DFT results

ordered In$_{0.5}$Ga$_{0.25}$Al$_{0.25}$N in No. 8
functional: GFN1-xTB (tight binding)
volume: 14.8 Å³ per atom

TaPt$_3$SSe$_7$ in No. 156
functional: PET-OMat-S (machine-learned potential)
remark: doubtful: it includes the strain energy of another functional's geometry
energy of formation: -0.49 eV per atom

zirconium nitride chloride, sheet, strained +1.2% along both in-plane axes
functional: HSE06@PBE
ionization potential: 7.17 eV

lead bismuth tantalum oxide Pb$_2$BiTaO$_6$ in No. 38
functional: r²SCAN
longest distance from Bi to its first shell of neighbours: 2.407 Å

ordered Sn$_{0.25}$Si$_{0.75}$C in No. 215, -0.5% uniaxial strain parallel to [111]
functional: PBE0@PBE
remark: doubtful: the k-points may have missed a band edge, or a crossing of bands
calculated band gap: 3.13 eV

In3AlP2Sb2 in R3m
functional: GGA-PBEsol
bulk modulus: 54 GPa

yttrium oxide in No. 11
functional: SevenNet-l3i5+D3(BJ) (machine-learned potential)
energy of formation: -3.57 eV per atom
experimental value: Y2O3 (α, Ia-3): formation enthalpy -1905.4 kJ/mol (298 K)

La2Se2HI in Pmm2, +2% biaxial strain in the (100) plane, other dimensions held
functional: GGA-PBEsol
energy relative to the unstrained cell: 5.001 meV/atom
mean in-plane stress, positive in tension: 1.451 GPa

Y2Sc5N7 in R-3m, -1.5% biaxial strain in the (0001) plane
functional: GGA-PBEsol
energy relative to the unstrained cell: 8.005 meV/atom
mean in-plane stress, positive in tension: -7.019 GPa

Cs4SnPI3 in P-6m2
functional: PBE+D3
calculated band gap: 0.00 eV

Zn4SeTe3 in Pm
functional: MACE-MPA-0+D3(BJ) (machine-learned potential)
energy of formation: -0.45 eV per atom

MgIn$_2$SiO$_6$ in No. 187
functional: MACE-MPA-0 (machine-learned potential)
lowest optical phonon at the zone centre (negative if imaginary): 75.61 cm⁻¹

Laves phase RbBi$_2$
functional: r²SCAN
volume: 37.4 Å³ per atom

CsCl-type cesium iodide, at 3 GPa
functional: r²SCAN
volume: 41.8 Å³ per atom
experimental value: CsI (Pm-3m) at ambient pressure: volume 47.62 Å³/atom (diffraction)

Sc$_2$AgGeN$_4$ in No. 187
functional: GGA-PBEsol
volume: 12.7 Å³ per atom

wurtzite ZnSe in P63mc, +2% biaxial strain in the (0001) plane
functional: HSE06@PBE
calculated band gap: 2.01 eV
experimental value: unstrained ZnSe (wurtzite, P63mc): band gap 2.79 eV (0 K)

orthorhombic tridymite (silica) in No. 20
functional: GGA-PBE
lattice constant a: 5.034 Å
lattice constant b: 8.902 Å
lattice constant c: 8.417 Å
density: 2.116 g/cm³
mean distance to the nearest neighbour: 1.631 Å
shortest distance from O to its first shell of neighbours: 1.625 Å
experimental value: a = 5.034, b = 8.755, c = 8.212 Å (diffraction, on the paper's own axes), density 2.26 g/cm³ (α-tridymite, natural mineral)

ordered Mg$_{0.5}$Zn$_{0.5}$O in No. 156
functional: WC
calculated band gap: 1.77 eV
experimental value: Mg0.5Zn0.5O (alloy, P63mc): band gap 4.5 eV (film)

scandium indium gallium nitride Sc$_3$In$_3$GaN$_7$ in No. 160
functional: GGA-PBEsol
volume: 11.5 Å³ per atom

MoSTe in No. 160, +2.4% biaxial strain parallel to (0001)
functional: HSEsol
calculated smallest direct gap: 1.726 eV

gallium phosphide in No. 166, +0.5% biaxial strain parallel to (11$\bar{2}$0)
functional: MACE-MPA-0+D3(BJ) (machine-learned potential)
volume: 20.2 Å³ per atom
experimental value: unstrained GaP (F-43m): volume 20.24 Å³/atom (diffraction)

Hf4Se7Te in Pm, +3% biaxial strain in the (001) plane
functional: B3LYP
calculated band gap: 1.18 eV

ordered Ta$_{0.5}$Nb$_{0.5}$N in No. 187, +4.5% uniaxial strain parallel to [11$\bar{2}$0]
functional: LDA
density of states within about 0.2 eV of the Fermi level: 0.078 states/eV per atom

ordered Cd$_{0.5}$Zn$_{0.5}$WO$_4$ in No. 3, +3% uniaxial strain parallel to [010]
functional: GGA-PBEsol
volume: 11.9 Å³ per atom